DFT results

Calculations on InP with revPBE+D3(BJ) yield a bulk modulus of 67 GPa. Experimentally, it has a bulk modulus of 71 GPa (from measured elastic constants).
With revTPSS, we obtain for a neutral C interstitial defect (C_i) in L12 TaIr3 (supercell of 32 atoms, under iridium-rich conditions) (remark: doubtful: it includes the strain energy of another functional's geometry) a formation energy of 1.99 eV.
Calculations on a Te-on-I substitution (Te_I) in a sheet of ZrPI (11.1% Te-doped) with GGA-PBEsol yield a calculated widest gap near the Fermi level of 1.306 eV and a calculated gap between filled and empty levels of 0.000 eV.
Calculations on neutral antisite Ir on the Al sublattice (Ir_Al) in B2 IrAl (supercell of 32 atoms, under aluminum-rich conditions) with GGA-PBEsol yield a formation energy of 5.66 eV.
Calculations on WMo3SeTe7 (space group P3m1) with rVV10 yield a lattice constant a of 3.567 Å and a lattice constant c of 28.19 Å.
Calculations on the (110) face of Li4NH (space group I41/a) (6.8 Å thick) with r²SCAN yield an electron affinity of 1.31 eV.
Calculations on a vanadium-on-Ti substitution in Hf3TiN4 (space group Pm-3m) (on 1 of 4 sublattice sites) with GGA-PBEsol yield a density of states within about 0.4 eV of the Fermi level of 0.373 states/eV per atom, a spin polarisation near the Fermi level of 5.13 %, a net spin moment of the cell of 1.513 μB and a largest spin moment on one atom of 1.484 μB.
With GGA-PBEsol, we obtain for a Sn-on-As substitution (Sn_As) in BaCu2As2 (space group I4/mmm) (on 1 of 10 sublattice sites) a density of states within about 0.4 eV of the Fermi level of 0.403 states/eV per atom.